First-principles data

Formula & Space group & System & measured & Functional & Remark & Result \\
\hline
Zn4SSe2Te & Cmmm & - & - & r2SCAN & - & formation energy -0.45 eV/atom \\
Br6 Ge1 Rb1 Sb1 & P312, trigonal & uniaxial strain ε = +1% along [0001] & - & MS-B86bl & - & volume 42.3 Å³/atom \\
ZrTiSe4 & P2/m & -3% biaxial strain in the (100) plane & unstrained ZrTiSe4 (P2/m): volume = 23.13 Å³/atom (diffraction) & rVV10 & - & volume 23.3 Å³/atom \\
barium strontium fluoride BaSrF$_4$ & P4/mmm, tetragonal & - & - & SevenNet-l3i5 (machine-learned potential) & - & elastic constant C44 27.23 GPa; Poisson's ratio (Hill average) 0.301; longitudinal speed of sound in a polycrystal 4.761 km/s; transverse speed of sound in a polycrystal 2.539 km/s; elastic Debye temperature 318.5 K \\
magnesium mercury telluride MgHgTe$_2$ & P3m1, trigonal & pressure: 1 GPa & - & PBEsol & - & calculated band gap 0.32 eV \\
magnesium cadmium zinc selenide MgCd$_2$ZnSe$_4$ & R3m, rhombohedral & - & - & SCAN+rVV10 & - & hole mass (harmonic mean over directions) 0.334 m_e \\
magnesium cadmium zinc sulfide MgCd$_2$ZnS$_4$ & Pmm2, orthorhombic & - & - & PBEsol & - & volume 22.7 Å³/atom \\
potassium platinum carbide K$_2$PtC$_2$ & P-3m1, trigonal & - & - & LDA & doubtful: it includes the strain energy of another functional's geometry & formation energy -0.02 eV/atom \\
Cu1 Ga2 Ir2 Mn1 Ti2 & P-4m2, tetragonal & - & - & PBEsol & - & lowest optical phonon at the zone centre (negative if imaginary) 93.90 cm⁻¹ \\
scheelite SrWO$_4$ & I4$_1$/a, tetragonal & - & refractive index = 1.8807 (scheelite, single crystal, at 632.8 nm, along c, minimum deviation prism) & PBEsol & - & mean electronic relative permittivity 3.625; long-wavelength refractive index (mean over directions) 1.904; birefringence (extraordinary less ordinary index) 0.015 \\
O6 Te1 Ti1 Zn1 & P312, trigonal & - & - & SevenNet-0 (machine-learned potential) & - & elastic constant C44 25.19 GPa; Poisson's ratio (Hill average) 0.347; longitudinal speed of sound in a polycrystal 5.552 km/s; transverse speed of sound in a polycrystal 2.685 km/s; elastic Debye temperature 396.9 K \\
cadmium zinc telluride CdZnTe$_2$ & Pmc2$_1$, orthorhombic & - & - & r2SCAN & - & volume 31.8 Å³/atom \\
Y-Mg compound YMg$_5$ & P6/mmm, hexagonal & - & - & r2SCAN & - & resistivity times mean free path, ρλ (along c) 12.63 10⁻¹⁶ Ω m² \\
Cs2Cu2TeSe & Pm & - & - & LDA & doubtful: it includes the strain energy of another functional's geometry & energy of mixing from CsCuSe and CsCuTe in the Cmcm structure 4.531 meV/atom \\
Sr2Ca2Mg2AsP3 & Cm & - & - & PBEsol & - & lowest optical phonon at the zone centre (negative if imaginary) 81.85 cm⁻¹ \\
V-Ag compound V$_3$Ag & Cmmm, orthorhombic & - & - & vdW-DF3-opt1 & - & volume 14.0 Å³/atom \\
KAuCl2 & R-3m & - & - & r2SCAN & - & volume 37.5 Å³/atom \\
CaLa2Se3 & P-3m1 & - & - & HSE06 & - & lowest optical phonon at the zone centre (negative if imaginary) 87.98 cm⁻¹ \\
sodium strontium phosphide NaSrP & P-62m, hexagonal & in the NaBaP lattice & - & r2SCAN & - & hole mass (harmonic mean over directions) 0.371 m_e \\
HfAuAl & P-6m2 & - & - & optPBE-vdW & - & density of states within about 0.2 eV of the Fermi level 0.514 states/eV per atom; mean Fermi velocity 4.863 10⁵ m/s; energy relative to the F-43m structure -21.54 meV/atom \\
Ge4 Pt1 S2 Se3 & R3m, rhombohedral & - & - & PET-OMAD-S (machine-learned potential) & without LO-TO splitting & highest zone-center phonon frequency 228 cm-1 \\
B4 Ga1 P4 Sb1 & I-4, tetragonal & - & - & MS-B86bl & - & hole mass (harmonic mean over directions) 0.381 m_e \\
C1 N1 Nb1 Ti1 & I-4m2, tetragonal & - & - & BLYP & doubtful: it includes the strain energy of another functional's geometry & formation energy -1.07 eV/atom \\
tungsten molybdenum selenide W$_3$MoSe$_8$ & P-6m2, hexagonal & under biaxial strain of +2.4% in the (0001) plane, other dimensions fixed & - & GFN1-xTB (tight binding) & doubtful: it relaxed to a cell whose proportions differ from the given one's by over 8% & energy relative to the unstrained cell 12.61 meV/atom; mean in-plane stress, positive in tension 4.220 GPa \\
zinc cadmium mercury selenide ZnCd$_2$HgSe$_4$ & Cm, monoclinic & - & - & Stillinger-Weber (force field) & - & volume 26.5 Å³/atom \\
Cl1 Po1 & C2/m, monoclinic & under biaxial strain of +2.25% in the (001) plane, other dimensions fixed & - & r2SCAN+D3(BJ) & - & mean distance to the nearest neighbour 2.747 Å; shortest distance from Po to its first shell of neighbours 2.548 Å; longest distance from Po to its first shell of neighbours 3.746 Å \\
scandium zirconium tin carbide ScZrSnC & P-3m1, trigonal & - & - & PET-OMat-S (machine-learned potential) & - & bulk modulus 103 GPa \\
LiCa2La3Co3Cu3 & C2 & - & - & vdW-DF3-opt2 & - & volume 21.0 Å³/atom \\
Y-Hf-Ru-Ag compound YHfRuAg & P4mm, tetragonal & - & - & PBEsol & - & elastic constant C13 90.88 GPa; elastic constant C33 147.6 GPa; elastic constant C44 45.03 GPa; Drude plasma energy (mean over directions) 4.546 eV; Drude plasma energy (in the basal plane) 4.569 eV; Drude plasma energy (along c) 4.500 eV \\
rubidium tin mercury telluride Rb$_2$SnHg$_2$Te$_4$ & C2/m, monoclinic & - & - & r2SCAN+SOC & - & calculated smallest direct gap 0.776 eV \\
AlB4N3P2 & R3m & - & - & PET-OMAD-S (machine-learned potential) & - & elastic constant C44 138.9 GPa; Poisson's ratio (Hill average) 0.233; Vickers hardness (empirical estimate) 20.96 GPa; longitudinal speed of sound in a polycrystal 11.17 km/s; transverse speed of sound in a polycrystal 6.593 km/s; elastic Debye temperature 1043 K \\
cubic NiP2 & Pa-3 & - & NiP2 (C2/c): formation enthalpy = -40 kcal/mol, or -0.578 eV/atom (298 K) & r2SCAN & - & formation energy -0.42 eV/atom \\